Computed values

We ran DFT (r2SCAN) on Ca2HoTaO6 [P21/c] and found that its density is 6.68 g/cm³ and its energy above competing phases is -1 meV/atom.
We ran DFT (PBEsol) on Sr11In3Ga4 [#225] and found that its bulk modulus is 27 GPa.
When Fe2Rh5Ge [P4/mmm] is calculated with DFT (r2SCAN), the largest atomic moment is 3.41 μB, the magnetisation is 0.81 T, the size of the spin polarisation at Fermi level is 6 % and the lead of parallel spins over the best other order is 15 meV per magnetic atom.
When HfNbSn [Cmce] (spin-orbit: if heavy) is calculated with Eliashberg theory (on r2SCAN's linear response, with PBEsol's spin-orbit correction), the superconducting temperature by isotropic Eliashberg theory in r2SCAN, with any correction for spin-orbit coupling is 0.0 K, the superconducting temperature by anisotropic Eliashberg theory in r2SCAN, with any correction for spin-orbit coupling is 0.0 K, the electron-phonon coupling λ is 0.286, the logarithmic mean energy of the phonons that couple is 13.6 meV, the Sommerfeld coefficient γ in r2SCAN, with any correction for spin-orbit coupling is 3.89 mJ/(mol K²) and the product of λ and the phonons' mean square energy in r2SCAN, with any correction for spin-orbit coupling is 87 meV².
We ran strained cells' stresses (r2SCAN) on CuGaSeS [#24] and found that its longitudinal modulus, as AMSET was given it is 124 GPa.
When Nb2CrB2 [P4/mbm] is calculated with DFT (r2SCAN), the volume is 11.4 Å³/atom.
We ran r2SCAN+rVV10 on MgScAlO4 [#160] and found that its highest vibration at Γ, without the longitudinal shift is 740 cm⁻¹, its strongest Raman line between 700 and 1400 cm⁻¹ is 740 cm⁻¹, its scattering efficiency of the strongest Raman line between 700 and 1400 cm⁻¹ is 6.1 10⁻⁹ per cm and steradian, its share of the strongest Raman line between 700 and 1400 cm⁻¹ in the spectrum's area is 9 % and its scattering efficiency of all the Raman lines between 700 and 1400 cm⁻¹, longitudinal ones aside is 6.1 10⁻⁹ per cm and steradian. Measurements on MgScAlO4 (alloy, R-3m) find a highest zone-centre phonon of 840 cm⁻¹ (polarised Raman scattering).
When AgPN2 [#122] is calculated with r2SCAN with independent particles and HSE06's gap, the Abbe number is 34.4, the spread of the onset of absorption between polarisations is 0.15 eV, the electronic permittivity by independent particles is 5.05, the limiting solar efficiency of a film 500 nm thick is 0.0 % and the absorption coefficient at 589 nm is 0.00 per μm.